{"formula": "tetragonal CaAuZn2Si", "sg": "I4mm, tetragonal", "xc": "PET-OMAD-S (machine-learned potential)", "V/N [Å3/atom]": 18.2}
{"formula": "rhombohedral Y2Se3", "sg": "R-3c, rhombohedral", "xc": "B3PW91", "compression modulus [GPa]": 63}
{"formula": "orthorhombic CaPdAu4", "sg": "Amm2, orthorhombic", "xc": "hybrid DFT (HSE06)", "V/N [Å3/atom]": 20.3}
{"formula": "trigonal AlSiO3", "sg": "P-31m, trigonal", "xc": "DFT (r2SCAN)", "hole conductivity effective mass (directional harmonic mean) [mₑ]": 0.897, "highest zone-center phonon frequency of the computed cell [cm^-1]": 849.6}
{"formula": "trigonal TiNbSnC", "sg": "P-3m1, trigonal", "case": "on the lattice of TiNbGaC", "xc": "hybrid DFT (HSE06)", "N(E) within ~0.2 eV of E_F [states/eV per atom]": 0.317}
{"formula": "tetragonal La2Cr4Si3GeC2", "sg": "I4mm, tetragonal", "xc": "DFT (r2SCAN)", "calculated density [g/cm^3]": 6.078, "average nearest-neighbour interatomic distance [Å]": 2.312, "unit-cell parameter a [Å]": 5.698, "lattice parameter c [Å]": 11.22, "average nearest-neighbor distance around Si (CN = 14) [Å]": 2.936, "average nearest-neighbor distance around Ge (CN = 14) [Å]": 2.958}
{"formula": "orthorhombic GaB2As2Sb", "sg": "Imm2, orthorhombic", "xc": "hybrid DFT (HSE06)", "remark": "doubtful: it includes the strain energy of another functional's geometry", "formation enthalpy [eV/atom]": 0.08}
{"formula": "hexagonal Al2C", "sg": "P63/mmc, hexagonal", "xc": "HSE06+D3(BJ)", "calculated minimum direct band gap [eV]": 1.143}
{"formula": "tetragonal LiBiOSe", "sg": "P4/nmm, tetragonal", "xc": "HSE06+D3(BJ)", "formation enthalpy [eV/atom]": -1.18}
{"formula": "tetragonal TiZnAl2", "sg": "I4/mmm, tetragonal", "xc": "PBEsol+DMFT", "largest persistent d-electron local moment in the paramagnet [Bohr magnetons]": 0.353, "maximum instantaneous local moment of a d shell [Bohr magnetons]": 1.727, "quasiparticle mass renormalization": 1.236}
{"formula": "ScIrAg6", "sg": "Fm-3m", "case": "on the lattice of ScIrRh6", "xc": "DFT-PBEsol", "electron-phonon resistivity at 300 K [uOhm cm]": 32.5}
{"formula": "trigonal Hf2Ti2O", "sg": "P-3m1, trigonal", "xc": "DFT (r2SCAN)", "unit-cell parameter a [Å]": 3.107, "lattice parameter c [Å]": 9.827, "calculated density [g/cm^3]": 9.473, "average nearest-neighbour interatomic distance [Å]": 2.554}
{"formula": "CdS", "sg": "Pmmn", "observed": "CdS (F-43m): volume 24.81 Å³/atom (diffraction)", "xc": "PET-OMat-S (machine-learned potential)", "V/N [Å3/atom]": 28.7}
{"formula": "cubic BaSrAuAs", "sg": "F-43m, cubic", "xc": "hybrid DFT (HSE06)", "formation enthalpy [eV/atom]": -1.01}
{"formula": "WPtCu", "sg": "P4/nmm", "case": "-2% biaxial strain in the (110) plane", "xc": "hybrid DFT (HSE06)", "V/N [Å3/atom]": 14.0}
{"formula": "tetragonal Ti2TaNbC4", "sg": "P4mm, tetragonal", "xc": "hybrid DFT (HSE06)", "V/N [Å3/atom]": 10.6}